DFT results

We ran r2SCAN meta-GGA on LiYbCd (P6̄m2, No. 187) and found that its lattice constant a is 4.922 Å, its unit-cell parameter c is 10.74 Å, its ρ is 6.464 g/cm^3, its average nearest-neighbor distance ⟨dNN⟩ is 3.004 Å, its shortest Yb–neighbor distance in the first coordination shell is 3.312 Å and its d_max from Yb to its first coordination shell is 3.587 Å.

We ran DFT (PBEsol) on ordered Ca₂PCl₀.₅I₀.₅ (R3̄m, No. 166) and found that its calculated direct gap Eg,dir is 1.708 eV.

When CoCu₃Ni₄ (P4/mmm, No. 123) is calculated with PET-OMat-S (machine-learned potential), the cell volume per atom is 11.1 Å^3/atom.

We ran SevenNet-0 (machine-learned potential) on Y₃C₂ (R3̄m, No. 166) (+1.6% biaxial strain in the (11-20) plane, other dimensions held) and found that its E(ε) − E(0) is 4.826 meV per atom and its average in-plane normal stress (+ tensile, − compressive) is 2.213 GPa.

When tricalcium tungstate (Ca₃WO₆) (P2₁/c, No. 14) (+1% biaxial strain in the (100) plane) is calculated with r2SCAN meta-GGA, the E(ε) − E(0) is 1.760 meV per atom and the average in-plane normal stress (+ tensile, − compressive) is 2.407 GPa.

When Cs₂MgSnSe₄ (I4̄2m, No. 121) is calculated with DFT (PBEsol) (remark: without LO-TO splitting), the highest Γ-point phonon frequency is 279 cm-1.

We ran PET-OMAD-S+D3(BJ) (machine-learned potential) on Be₃ZnTe₃S (Ima2, No. 46) and found that its E_f is -0.42 eV/atom.

We ran DFT (PBEsol) on Au3Cu7 (C2/m) and found that its E_f is -0.04 eV/atom.

When Y₂NOCl (P3m1, No. 156) is calculated with HSE06 hybrid DFT, the calculated energy band gap is 4.02 eV.

We ran DFT (PBEsol) on Sr2TiRuO6 (P4/mmm) (P4/mmm order with 33% unlike pairs) and found that its cell volume per atom is 11.8 Å^3/atom.

We ran DFT (PBEsol) on Ag₈Cu (C2/m, No. 12) and found that its lattice constant a is 9.535 Å, its unit-cell parameter b is 2.833 Å, its unit-cell parameter c is 11.69 Å, its ρ is 10.63 g/cm^3, its average nearest-neighbor distance ⟨dNN⟩ is 2.759 Å and its β angle of the conventional unit cell is 113.6 deg.

We ran HSE06 hybrid DFT on 8H-ZnS (P63mc) (-2.4% biaxial strain in the (11-20) plane) and found that its cell volume per atom is 19.4 Å^3/atom. As measured, unstrained ZnS (8-layer polytype, P63mc) has a volume of 19.71 Å³/atom (diffraction).

We ran optB88-vdW on C₄H₂₁NO₆ (P2₁/m, No. 11) (at 2 GPa) and found that its average electron effective mass is 0.89 m_0.

We ran DFT-LDA on Zr4SnS7Se3 (P3m1) (remark: doubtful: it includes the strain energy of another functional's geometry) and found that its E_f is -1.36 eV/atom.

We ran PET-OMat-S+D3(BJ) (machine-learned potential) on MgCu₂SnTe₄ (I4̄2m, No. 121) and found that its lowest q = 0 optical phonon frequency ν_opt (minus sign if imaginary) is 37.15 cm-1.

We ran PBEsol+SOC on UFe₄B (P6/mmm, No. 191) (remark: doubtful) and found that its DOS within ~0.4 eV of EF is 1.413 states/eV per atom, its maximum local spin moment is 1.322 μB and its maximum absolute m_orb over all atomic sites is 0.786 μB.